Computed values

GW (G0W0@PBE) gives WMoS₃Se (P3m1) (superlattice with 1/1 periodicity) (remark: doubtful) a calculated energy gap of 1.16 eV. revPBE predicts that PtPdGeSi (Pc) (superlattice with 2/2 periodicity) has a calculated energy gap of 0.00 eV. HSE03 gives vacancy-ordered double perovskite Rb2SnCl6 (Fm-3m) a calculated energy gap of 3.56 eV. In the lab, it shows an optical gap of 4.42 eV (powder, diffuse reflectance). PBEsol predicts that ordered GaP₀.₅As₀.₅ (Cm) has a calculated energy gap of 0.90 eV. In the lab, GaP0.5As0.5 (alloy, F-43m) shows a band gap of 2.0 eV (300 K). SCAN gives Cu₂PtCo (P4mm) a calculated energy gap of 0.00 eV. PBEsol predicts that a sheet of CdI2 has a calculated energy gap of 2.37 eV. GW (G0W0@PBE) gives ZrSnSSe3 (P3m1) (1 + 1 superlattice) a calculated energy gap of 1.00 eV. LDA predicts that a nanosheet of ordered GaSe₀.₅S₀.₅ (parallel bilayer, S-on-Ga stacking) has a calculated energy gap of 1.68 eV.